{"compound": "VCuI2F", "space_group": "P2/m", "method": "GGA-PBEsol", "average volume per atom [Å3/atom]": 22.9}
{"compound": "Ti3AlN4", "space_group": "Pm-3m", "method": "SevenNet-l3i5 (machine-learned potential)", "average volume per atom [Å3/atom]": 9.4}
{"compound": "HfO2", "space_group": "Pca21", "measured": "HfO2 (P21/c): volume = 11.53 Å³/atom (diffraction)", "method": "GGA-PBEsol", "average volume per atom [Å3/atom]": 10.9}
{"compound": "Sb2Se3", "space_group": "Pnma", "system": "[010] axis strained uniaxially by +1.5%", "measured": "unstrained Sb2Se3 (Pnma): volume = 27.09 Å³/atom (diffraction)", "method": "MACE-MPA-0+D3(BJ) (machine-learned potential)", "average volume per atom [Å3/atom]": 27.5}
{"compound": "ordered Si0.5Ge0.5", "space_group": "Imm2", "system": "-2% biaxial strain parallel to (001)", "method": "GFN1-xTB (tight binding)", "average volume per atom [Å3/atom]": 22.5}
{"compound": "SrBiFeMnO6", "space_group": "R3", "method": "GGA-PBE", "average volume per atom [Å3/atom]": 12.1}
{"compound": "NbWTe4", "space_group": "P-6m2", "system": "[11-20] axis strained uniaxially by -1%", "method": "rev-vdW-DF2", "average volume per atom [Å3/atom]": 25.9}
{"compound": "Ba2BiNbO6", "space_group": "I4/m", "method": "r²SCAN", "average volume per atom [Å3/atom]": 15.8}